Computed values

At the DFT-HSE06 level, BaSrCa2Sb2O (space group I4mm) shows a lattice constant a of 4.842 Å, a lattice constant c of 17.47 Å, a density of 4.577 g/cm³ and a mean distance to the nearest neighbour of 2.810 Å.

According to DFT-PBEsol, monoclinic Rh2 V3 (space group C2/c) has a volume of 13 Å³/atom.

According to PET-OMAD-S (machine-learned potential), Hg2SeTe (space group P3m1) has a volume of 32 Å³/atom.

At the DFT-PBEsol level, hexagonal Cs4 P1 Rb2 Sb1 (space group P-6m2) (remark: without LO-TO splitting) shows a top optical phonon of 119 cm-1.

According to DFT-PBEsol, monoclinic Cs1 I2 K1 O12 Ti2 (space group C2) (+2.4% (001) biaxial strain) has a volume of 17 Å³/atom.

At the DFT-HSE06 level, In2Ga5PSb6 (space group R3m) (+3.6% uniaxial strain along [0001], other dimensions held) shows a theoretical band gap of 0.0 eV.

According to HLE17, tetragonal Al1 K1 Se2 (space group I4/mcm) (+2.4% biaxial strain parallel to (001), zero out-of-plane strain) has a hole mass (harmonic mean over directions) of 1.710 m_e and a median energy of the optical transitions of 6.970 eV.

At the r2SCAN+D3(BJ) level, NbWMoSe6 (space group Cm) shows a density of states within about 0.2 eV of the Fermi level of 0.391 states/eV per atom.

At the DFT-r2SCAN level, trigonal Cd3 Hg1 S3 Te1 (space group P3m1) shows an elastic constant C44 of 12.38 GPa, a Poisson's ratio (Hill average) of 0.371, a longitudinal speed of sound in a polycrystal of 3.591 km/s, a transverse speed of sound in a polycrystal of 1.625 km/s and an elastic Debye temperature of 179.8 K.

At the DFT-HSE06 level, cubic Ba1 Pt4 Y1 (space group F-43m) (remark: doubtful: it includes the strain energy of another functional's geometry) shows an energy of formation of -1.0 eV/atom.

At the DFT-r2SCAN level, tetragonal O6 Pb2 Ta1 Ti1 (space group P4/mmm) shows a net moment of 0.1 μB/atom.

At the BEEF-vdW level, cubic Fe1 O6 Sr2 W1 (space group Fm-3m) (FM state) (remark: doubtful: the cell isn't fully relaxed) shows an energy of formation of -2.4 eV/atom.

At the DFT-HSE06 level, orthorhombic As2 Hf1 (space group Pnma) shows a density of states within about 0.4 eV of the Fermi level of 0.089 states/eV per atom.

At the PET-MAD-S 1.6 (machine-learned potential) level, WPS5 (space group C2/c) shows a bulk modulus of 49 GPa.

At the DFT-PBEsol level, orthorhombic Al4 As3 N1 (space group Amm2) (external pressure of 4 GPa) shows a lattice constant a of 3.702 Å, a lattice constant b of 7.540 Å, a lattice constant c of 10.48 Å, a density of 3.934 g/cm³ and a mean distance to the nearest neighbour of 2.161 Å.

At the DFT-PBEsol level, fcc Cu shows a volume of 11 Å³/atom. Measurements on Cu (Fm-3m) find a volume of 11.58 Å³/atom (diffraction).

According to DFT-PBEsol, rhombohedral Al1 In1 O3 (space group R3c) (-1% (0001) biaxial strain) has a hole mass (harmonic mean over directions) of 2.307 m_e, an energy relative to the unstrained cell of 3.006 meV/atom and a mean in-plane stress, positive in tension of -4.778 GPa.

According to vdW-DF2, triclinic C30H15IN9 (space group P1) (external pressure of 3 GPa) (remark: doubtful: the cell isn't fully relaxed) has a net moment of 0.0 μB/atom.

At the DFT-r2SCAN level, monoclinic Ag2 P2 S7 (space group C2/m) shows a density of 3.338 g/cm³, a mean distance to the nearest neighbour of 2.108 Å, a lattice constant a of 9.053 Å, a lattice constant b of 10.32 Å, a lattice constant c of 5.684 Å and a β of the conventional cell of 109.9 °.

According to rev-vdW-DF2, rhombohedral Hf1 O6 Pb1 Sn2 (space group R3) has a mean electron mass of 1.89 m_e.

At the HSE06+D3(BJ) level, monoclinic C5H5NO3S (space group P21/c) (external pressure of 4 GPa) shows a lowest optical phonon at the zone centre (negative if imaginary) of 33.04 cm⁻¹.

At the DFT-HSE06 level, monoclinic Bi1 Pd8 Sn2 (space group C2/m) (uniaxial [100] strain of +1.6%, laterally clamped) shows a density of states within about 0.4 eV of the Fermi level of 0.330 states/eV per atom, an energy relative to the unstrained cell of 1.897 meV/atom and a uniaxial stress, positive in tension of 2.298 GPa.

At the GAM level, trigonal In5 S4 Sb1 Te5 (space group P3m1) (remark: doubtful: it includes the strain energy of another functional's geometry) shows an energy of formation of -0.1 eV/atom.

According to MS1, MnAu6Zn (space group C2/m) has a density of states within about 0.2 eV of the Fermi level of 0.347 states/eV per atom, a spin polarisation near the Fermi level of -19.17 % and a largest spin moment on one atom of 4.203 μB.

At the DFT-PBEsol level, tetragonal Be2 Hg2 Mg1 Se5 (space group I-4m2) shows a theoretical smallest direct gap of 0.711 eV.

At the r2SCAN+D3(BJ)+SOC level, BaRh2Sn (space group Pmmn) shows an energy of formation of -0.5 eV/atom.

At the LDA+SOC level, orthorhombic Al8 Ir3 Pt2 Rh3 (space group Fmm2) (Fmm2-ordered, unlike-pair fraction 43%) shows a density of states within about 0.4 eV of the Fermi level of 0.282 states/eV per atom.

According to DFT-PBEsol, orthorhombic Hg3 Se2 Te2 Zn1 (space group Pmm2) has a shear modulus (Hill average) of 15.93 GPa, a Young's modulus (Hill average) of 43.06 GPa, a Poisson's ratio (Hill average) of 0.351, a longitudinal speed of sound in a polycrystal of 3.040 km/s, a transverse speed of sound in a polycrystal of 1.456 km/s and an elastic Debye temperature of 157.2 K.

According to PET-OMat-S (machine-learned potential), CdZn3S3Te (space group R3m) (remark: without LO-TO splitting) has a top optical phonon of 276 cm-1.

At the SG4 level, tetragonal Ga8 W1 (space group I4/mmm) shows a volume of 16 Å³/atom.

According to MACE-MPA-0 (machine-learned potential), tetragonal Al1 Ga1 S4 Zn1 (space group I-4) (-1.2% (001) biaxial strain) has a volume of 21 Å³/atom.

At the rev-vdW-DF2 level, tetragonal Se2 Si1 (space group I4/mcm) shows a hole mass (harmonic mean over directions) of 1.470 m_e.